First-principles data

compound & symmetry & case & functional & calculated bandgap [eV] & experiment \\
\hline
Cs$_{4}$CdZnGe$_{2}$ (cesium cadmium zinc germanide) & C2/m & constrained to the Cs$_{4}$CdZnPb$_{2}$ lattice & revM06 & 1.3 & - \\
Li$_{2}$ReCl$_{6}$ (lithium rhenium chloride) & P$\bar{3}$1m & constrained to the Li$_{2}$ReBr$_{6}$ lattice & HSE06 hybrid DFT & 3.0 & - \\
zircon-type lutetium vanadate & - & uniaxial strain ε = +0.5% along [110] & HSE06 hybrid DFT & 4.4 & LuVO4 (I41/amd): optical gap 3.76 eV (at an unstated temperature, by optical absorption, on a single crystal) \\
TiTaCo$_{3}$Ag intermetallic & R3m & constrained to the TiTaCo$_{3}$Cu lattice & HSE06 hybrid DFT & 0.0 & - \\
SnGeSTe & Pm & uniaxial strain ε = +3% along [010] & TPSS & 0.6 & - \\
MgCd$_{5}$S$_{5}$Se & P3m1 & - & HSEsol & 1.7 & - \\
Al$_{2}$Bi$_{2}$Se$_{5}$ (aluminum bismuth selenide) & P$\bar{3}$m1 & - & sX-LDA & 0.0 & - \\
PbHg$_{4}$S$_{3}$Se$_{2}$ & I4mm & - & HSEsol & 0.0 & - \\
C$_{16}$H$_{8}$N$_{2}$ & P$\bar{1}$ & - & optB86b-vdW & 1.4 & - \\
Cu9Hg2Ge & P4/mmm & - & DFT (PBEsol) & 0.0 & - \\
MgTiO3 & P4mm & - & GW (G0W0 from PBE) & 4.6 & MgTiO3 (R-3): band gap 3.7 eV (298 K) \\
CaYPd$_{4}$Si$_{2}$P$_{2}$ & P4mm & uniaxial strain ε = +3% along [110] & DFT (PBEsol) & 0.0 & - \\